Calculated properties

LiZnP (F-43m) / SCAN / lattice parameter a 5.685 Å; vs expt.: a = 5.76 Å
Y2Mo4O15 (P2_1/c) / PBE+D3 (remark: D3 may have made this false) / E_form -2.5 eV per atom
yellow-phase CsSnI3, on the r2SCAN+rVV10 structure / G₀W₀@r2SCAN / theoretical electronic band gap 3.4 eV
rock-salt BaS (Fm-3m) / revPBE / lattice parameter a 6.490 Å; vs expt.: a = 6.388 Å (NaCl type, 294 K)
Hg3AsS4Cl (P6_3mc) / DFT (PBE) / lattice parameter a 7.560 Å / c 9.982 Å; vs expt.: a = 7.45, c = 9.022 Å (single crystal, 293 K, single-crystal X-ray diffraction)
rock-salt KCl (Fm-3m) / rVV10 / longitudinal velocity of sound 4.18 km/s / shear wave velocity 2.30 km/s / Debye temperature TD 233 K; vs expt.: longitudinal speed of sound 3.88 km/s (sylvite), transverse speed of sound 2.17 km/s (from the shear modulus and density), Debye temperature 230 K (low-temperature value)
zinc-blende HgSe (F-43m) / revPBE / longitudinal velocity of sound 2.76 km/s / shear wave velocity 1.37 km/s / Debye temperature TD 143 K; vs expt.: Debye temperature 153 K (sphalerite, 0 K)
corundum-type Mg4Ta2O9, on the r2SCAN structure / G₀W₀@HSE06 / theoretical minimum direct band gap 7.31 eV